First-principles data

potassium chloride (KCl) by HSE06+D3 → volume per atom 29.7 A^3/atom [measured: volume 31.15 Å³/atom (diffraction)]
trigonal selenium by RPBE (remark: it relaxed far from the starting structure) → volume per atom 54.3 A^3/atom [measured: volume 27.10 Å³/atom (diffraction)]